DFT results

Mn₃RhN (Pm3̄m, No. 221), +3.6% (001) biaxial strain, out-of-plane dimension fixed by DFT (PBEsol) (remark: doubtful) → electronic density of states near the Fermi level (within about 0.2 eV) 1.445 states/eV per atom, E_strain 56.86 meV atom⁻¹, average of the two in-plane principal stresses (tension taken as positive) 22.96 GPa
ordered HfS₁.₅Se₀.₅ (P3m1, No. 156), at a pressure of 4 GPa by PBE+D3(BJ) → lattice constant a 3.570 Å, c lattice constant 11.12 Å, calculated density 7.199 g cm⁻³, average nearest-neighbor distance ⟨dNN⟩ 2.539 Å, shortest S–neighbor distance in the first coordination shell 2.511 Å, maximum first-shell S–neighbour separation r_max 2.526 Å
CrSBr (Pmmn, No. 59), ↑↓↑↓ spin stacking of (110) planes by rev-vdW-DF2 → computed Eg 0.89 eV [measured: CrSBr (FeOCl-type layered, Pmmn): band gap = 1.54 eV (scanning tunnelling spectroscopy)]
VSSe, two-dimensional (2D) nanosheet by PW91 → magnetic moment 0.33 μ_B/atom